Calculated properties

Calculations on Ag2BeSnTe4 in I-42m with r2SCAN yield a lowest antisite pair formation energy of 0.13 eV. With r²SCAN+rVV10, we obtain for Sb2TeS5 in Pmmn, #59 a calculated density of 4.16 g/cc, an energy above the convex hull of competing phases of 77 meV/atom and a crystal binding energy relative to isolated atoms of 3.06 eV/atom. Calculations on a (332)-oriented Hf2Al surface in I4/mcm, #140 with r2SCAN yield a WF of 4.2 eV. Calculations on Fe5Ni6Ge in Immm with r2SCAN yield an incompressibility of 183 GPa. With r2SCAN, we obtain for a (301)-oriented Ta4W surface in I4/m, #87 an E_surf of 3.0 J m⁻². Calculations on TiV3O6 in R3, #146 with r2SCAN yield a shear modulus G of 99 GPa and a Young's modulus E of 258 GPa. Calculations on Yb2V2O7 in Fd-3m with r2SCAN yield a ΔH_f of -3.1 eV/atom. Calculations on a (01-11)-oriented Ti11RhB24 surface in R-3m, #166 with r2SCAN yield an E_surf of 3.0 J m⁻². Calculations on a Cr dopant on a Ge site in chalcopyrite ZnGeP2 in I-42d, #122 with the study of a defect (r²SCAN, against HSE06's band edges) yield an E_form (mid-gap Fermi level, growth conditions favoring the defect) of 1.17 eV. With HSE06, we obtain for HfGe2O6 in C2/c a computed direct band gap of 6.04 eV. Calculations on a (001)-oriented ScTiGe surface in I4/mmm, #139 with r2SCAN yield a r2SCAN-calculated energy of nondissociative adsorption of CH4 of -0.15 eV. With HSE06, we obtain for Zn3W2O9 in P21/m an ε(0) of 8. Calculations on ZrSnTe4 in P2/m, #10 with r2SCAN yield a cell volume per atom of 34 Å^3/atom. With an optimally tuned hybrid with spin-orbit coupling, we obtain for SrB4O7 in Pmn2_1, #31 a computed energy gap of 11.0 eV. Experimentally, it has an optical gap of 10.33 eV (orthorhombic Pmn21, optical absorption edge). With r²SCAN+rVV10, we obtain for Rb2SrBr4 in Pbam a shear modulus G of 8 GPa and a Young's modulus E of 20 GPa. With r2SCAN, we obtain for TiAl2 in Cmmm, #65 (elements: metals) a lowest antisite pair formation energy of 1.61 eV. Calculations on Ba3(BO3)As in P63/mmc with G₀W₀@r²SCAN yield a computed E_g^QP (G₀W₀) of 2.96 eV. With r²SCAN+rVV10, we obtain for Sc5Se4S in I4/m, #87 an elongation of the Wulff shape of 1, a flatness of the equilibrium crystal shape of 1.01, a Wulff area ratio A_{hkl}/A_total for the dominant form of 62 %, an area-weighted mean surface energy from the Wulff construction of 0.70 J m⁻², a formation energy of a 5 nm nanoparticle of -1.778 eV/atom and a sphericity (Wulff construction) of 0.82. With r²SCAN+rVV10, we obtain for a (211)-oriented Hg2SnSiAs4 surface in I-4, #82 an E_surf of 0.6 J m⁻². Calculations on Ca2Ge in Fm-3m with r2SCAN yield a cell volume per atom of 31 Å^3/atom. Experimentally, Ca2Ge (P63mc) has a volume of 31.39 Å³/atom (diffraction). With HSE06, we obtain for LiAsSe2 in Cc a computed energy gap of 1.3 eV. When it is measured, the band gap is 1.11 eV (powder). Calculations on TiVGaN in P63mc with r2SCAN yield a cell volume per atom of 12 Å^3/atom. Calculations on TiSiO4 in F-43m, #216 with r²SCAN+rVV10 yield a ΔH_f of -3.1 eV/atom. Calculations on UCr2Al20 in Fd-3m, #227 with r2SCAN yield a square root of the Fermi-surface average of v_F² of 3.09 10⁵ m/s, a plasma frequency ω_p along a of 2.76 eV, a Drude plasma frequency for E ∥ b of 2.76 eV and a c-axis plasma energy ħω_p of 2.76 eV.